DFT results

| Crystal | Symmetry | System | Method | Remark | Result | measured |
|---|---|---|---|---|---|---|
| Co2Ni | I4/mmm | - | r2SCAN | - | formation energy per atom 0.01 eV atom⁻¹ | - |
| MgCd3Te4 | I-42m | - | r2SCAN+rVV10 | - | formation energy per atom -0.64 eV atom⁻¹ | - |
| tetragonal LaC2 | I4/mmm | - | r2SCAN | - | magnetic moment 0.00 μB per atom | - |
| Ca8BiIn15O32 | R-3m | no spin | r2SCANh | - | calculated E_g 2.49 eV | - |
| thorium dodecaboride | Fm3̄m | face: (1 0 0) | PBEsol | with most of the surface rearranged | area-weighted mean surface energy from the Wulff construction 2.94 J/m^2; degree of flatness of the equilibrium particle shape 1; elongation of the Wulff shape 1; sphericity (Wulff construction) 0.98; energy of formation for a particle 5 nanometres in size -0.081 eV atom⁻¹; relative area of the {100} form in the equilibrium morphology 1.1 % | - |
| Hf3Zr2N4 | C2/m | dilute Mg solute | r2SCAN | - | ΔH_sol(Mg) 1.06 eV; solution enthalpy ΔH_sol of Mg at the solid solubility limit 1.06 eV; ΔV_rel(Mg) -1.8 Å³ | - |
| yttrium scandium nitride (Y₂ScN₃) | P3̄m1 | - | r2SCANh | - | average volume per atom 13.5 Å^3/atom | - |
| MgTa2O6 | Pbcn | - | HSE06 | - | calculated smallest direct band-gap energy E_g,dir 5.89 eV; calculated energy gap including spin-orbit interaction 5.78 eV | MgTa2O6 (P42/mnm): band gap 4.28 eV (absorption edge in optical transmission), optical gap 4.28 eV (at an unstated temperature, from the absorption edge in transmission, on a single crystal) |
| bismuth cadmium aluminum oxide (BiCd₂AlO₆) | R3 | H interstitial defect | the study of a defect in HSE06 (with r2SCAN+rVV10's lattice and size correction) | - | HSE06 defect formation energy of interstitial hydrogen in the +1 charge state (Fermi level at the VBM, H₂ gas reservoir) -2.19 eV | - |
| C20 F28 Mg1 N2 | P1̄ | - | HSE06 | - | calculated E_g 5.06 eV | - |
| copper gallium aluminum oxide (Cu₂GaAlO₄) | P3̄m1 | (101̄0) surface | r2SCAN | - | surface energy γ 0.97 J/m^2 | - |
| pyrite-type CdSe₂ | - | - | DD-r2SCANH with spin-orbit coupling | - | calculated E_g 1.63 eV | - |